MgS2 [Pa-3], (001) surface, 9.1 Å film by GGA-PBEsol => computed lowest direct band-gap energy E_dir 2.417 eV
KCl₂ [C2/m], (010)-oriented surface, thickness t = 8.7 Å by HSE => computed lowest direct band-gap energy E_dir 3.560 eV
Sc₃In₂Te₆ [C2/m], (110)-oriented surface, thickness t = 11.9 Å by HSE => computed lowest direct band-gap energy E_dir 0.428 eV
ordered Si₀.₅Ge₀.₅ [Fmmm] by r²SCAN => computed lowest direct band-gap energy E_dir 0.383 eV
LiCdPSe₄ [I-4], (100)-oriented surface, thickness t = 12.4 Å by HSE => computed lowest direct band-gap energy E_dir 2.996 eV
Al2Ge2O7 [C2/c], (001) surface, 13.7 Å film by GGA-PBEsol => computed lowest direct band-gap energy E_dir 3.245 eV
SrZn₂F₆ [C2/m] by HISS => computed lowest direct band-gap energy E_dir 8.355 eV
InAl₂NAs₂ [Cm], (010)-oriented surface, thickness t = 5.6 Å by HSE => computed lowest direct band-gap energy E_dir 1.421 eV
Mo₂S₂SeTe [Cm], free-standing 2D crystal, 1-layer by HSEsol => computed lowest direct band-gap energy E_dir 1.917 eV
Nb₂Mo₂O₁₁ [R-3m], free-standing 2D crystal, 2 ML by optB86b-vdW => computed lowest direct band-gap energy E_dir 2.321 eV
trirutile-type MgBi₂O₆ by PBEsol+D3(BJ) (remark: doubtful: the k-points may have missed a band edge, or a crossing of bands) => computed lowest direct band-gap energy E_dir 0.608 eV; vs experiment: band gap = 1.66 eV (trirutile, powder, UV-Vis diffuse reflectance)
HgZnSeTe [Pmn21], (100) surface, 8.5 Å film by optPBE-vdW => computed lowest direct band-gap energy E_dir 1.034 eV
In₂Ga₃As₂Sb₃ [Imm2] by HSE => computed lowest direct band-gap energy E_dir 0.311 eV
Ga₂AlB₂P₅ [Cm], (010)-oriented surface, thickness t = 5.3 Å by HISS => computed lowest direct band-gap energy E_dir 1.046 eV
CuInO₃ [R3m], (11-20)-oriented surface, thickness t = 8.5 Å by GGA-PBEsol (remark: doubtful: the gap is so narrow that the bands may be crossed or inverted) => computed lowest direct band-gap energy E_dir 0.130 eV
antifluorite dimagnesium carbide, (110)-oriented surface, thickness t = 11.5 Å by TASK => computed lowest direct band-gap energy E_dir 1.182 eV
Mg₂GeSiN₄ [Pmn2₁], (110)-oriented surface, thickness t = 8.4 Å by GGA-PBEsol => computed lowest direct band-gap energy E_dir 1.895 eV
Cd₃Zn₂Se₂Te₃ [Imm2], (100)-oriented surface, thickness t = 8.7 Å by r2SCAN+rVV10 => computed lowest direct band-gap energy E_dir 1.730 eV
Sb4SeTe5 [P2/m], sheet, 2 layers by r2SCAN+D3(BJ) => computed lowest direct band-gap energy E_dir 0.594 eV
Pt₂SSe₂Te [P2₁], free-standing 2D crystal, 3 ML by HSE12+SOC => computed lowest direct band-gap energy E_dir 1.736 eV
hafnium germanate (HfGeO₄) [P2₁2₁2], (010)-oriented surface, thickness t = 10.0 Å by HSE => computed lowest direct band-gap energy E_dir 4.705 eV
strontium tellurate (SrTeO₄) [P2/c], (010)-oriented surface, thickness t = 18.1 Å by HISS => computed lowest direct band-gap energy E_dir 4.798 eV
LuBiO₃ [Pnma], (100)-oriented surface, thickness t = 9.1 Å by HSE => computed lowest direct band-gap energy E_dir 3.266 eV
ordered Bi₂Se₀.₅Te₂.₅ [C2/m] by HSE12 (remark: doubtful: the gap is so narrow that the bands may be crossed or inverted) => computed lowest direct band-gap energy E_dir 0.433 eV
InAlSe3 [R3m] by HSEsol => computed lowest direct band-gap energy E_dir 1.527 eV, m_h* (harmonic average over directions) 0.709 mₑ
SrGeF, (11-20) film, about 8 Å thick (on the ordered crystal's own axes), with Pb for the outermost Ge by r²SCAN => computed lowest direct band-gap energy E_dir 0.419 eV
Cd₂SnGeAs₄ [I-42m], (100)-oriented surface, thickness t = 5.9 Å by HSE => computed lowest direct band-gap energy E_dir 0.898 eV
Hg₂ZnS₃ [Cmc2₁], (010)-oriented surface, thickness t = 3.5 Å by HSE => computed lowest direct band-gap energy E_dir 2.307 eV
Al2BiSbO8 [Cmmm], (010) surface, 9.8 Å film by HSE => computed lowest direct band-gap energy E_dir 2.323 eV
SrAg2S2 [P-3m1], (0001) surface, 6.9 Å film by HISS+SOC => computed lowest direct band-gap energy E_dir 2.466 eV
Pb₄SnSeTe₄ [R-3m], (11-20)-oriented surface, thickness t = 9.0 Å by r2SCAN+rVV10 => computed lowest direct band-gap energy E_dir 1.044 eV
InBr3 [C2/m] by HSE06+D3 => computed lowest direct band-gap energy E_dir 3.951 eV